Compound & Space group & System & experiment & Theory & Remark & Result \\
\hline
Ta2CN & Cm & - & - & DFT-PBEsol & - & volume 10.9 Å³/atom \\
Ni$_5$PtFe$_6$ & P4/mmm & -0.8% [110] uniaxial strain & - & PET-OMat-S (machine-learned potential) & - & energy relative to the unstrained cell 0.279 meV/atom; uniaxial stress, positive in tension -0.904 GPa \\
MgGe2TiTe5 & P3m1 & - & - & LAK & - & calculated band gap 0.00 eV \\
Y$_3$NaS$_3$TeSe & P$\bar{6}$ & - & - & revPBE & doubtful: it includes the strain energy of another functional's geometry & energy of formation -1.41 eV/atom \\
In3Li5O4 & C2/m & - & - & PBE+U & - & density of states within about 0.4 eV of the Fermi level 0.159 states/eV per atom \\
VSi & Amm2 & - & - & DFT-PBEsol & doubtful: it includes the strain energy of another functional's geometry & energy relative to the Cmmm structure -30.21 meV/atom \\
WHfO4 & Cmmm & -1.2% biaxial strain in the (001) plane & - & WC & - & calculated band gap 0.00 eV \\
ZnHgSe$_2$ & P3m1 & external pressure of 0.5 GPa & - & DFT-PBE & - & volume 26.8 Å³/atom \\
Pd$_3$Co$_7$ & P3m1 & +0.5% [1$\bar{1}$00] uniaxial strain & - & PET-OMat-S (machine-learned potential) & - & volume 12.4 Å³/atom \\
KScAu2Al2 & Cm & - & - & DFT-PBE & - & mean distance from the Sc site to its 16 nearest neighbours 3.416 Å \\
NbScSe$_3$ & R$\bar{3}$ & - & - & PET-OMAD-S (machine-learned potential) & - & lowest optical phonon at the zone centre (negative if imaginary) -49.47 cm⁻¹ \\
cubic ZrO2 & Fm-3m & - & ZrO2 (monoclinic, P21/c): smallest direct gap 5.3 eV (electron energy loss spectroscopy) & GW (G0W0 from PBE) & - & calculated smallest direct gap 5.178 eV \\
AlYN$_2$ & Ima2 & - & - & PET-OMAD-S (machine-learned potential) & - & volume 14.0 Å³/atom \\
CsSnClI2 & Pmmm & -0.5% uniaxial strain along [010] & - & LAK & - & mean electron mass 0.84 m_e \\
NbTaLi$_2$O$_6$ & C2/c & - & - & r2SCAN+rVV10 & doubtful & hole mass (harmonic mean over directions) 1.514 m_e \\
LaNiGa2 & Cmmm & at 12 GPa & - & LAK & - & volume 18.5 Å³/atom \\
Cd$_2$SSe & P3m1 & biaxially strained by -1% in the (0001) plane & - & Stillinger-Weber (force field) & - & energy relative to the unstrained cell 2.083 meV/atom; mean in-plane stress, positive in tension -1.292 GPa \\
Cs$_2$SiCl$_3$I$_3$ & R3m & - & - & DFT-PBE & without LO-TO splitting & top optical phonon 372 cm-1 \\
TaTiSiGe & Pmm2 & +2% [010] uniaxial strain & - & DFT-r2SCAN & - & volume 15.9 Å³/atom \\
SnSiGe$_2$O$_8$ & P2/m & - & - & rigid-ion Morse (force field) & without LO-TO splitting & top optical phonon 957 cm-1 \\
LiRbGe$_2$ & Imm2 & - & - & PET-MAD-S 1.6 (machine-learned potential) & without LO-TO splitting & top optical phonon 352 cm-1 \\
Ti$_2$GeO$_6$ & C222 & - & - & GW (G0W0 from PBE) & - & calculated band gap 6.30 eV \\
manganous sulfide & P6$_3$/mmc & at the lattice parameters of NiS & - & DFT-PBEsol & - & mean distance to the nearest neighbour 2.341 Å; mean distance from the Mn site to its 8 nearest neighbours 2.391 Å \\
indium mononitride & F$\bar{4}$3m & biaxially strained by -2% in the (001) plane & unstrained InN (P63mc): volume 15.39 Å³/atom (diffraction) & PET-OMat-S (machine-learned potential) & - & volume 15.8 Å³/atom \\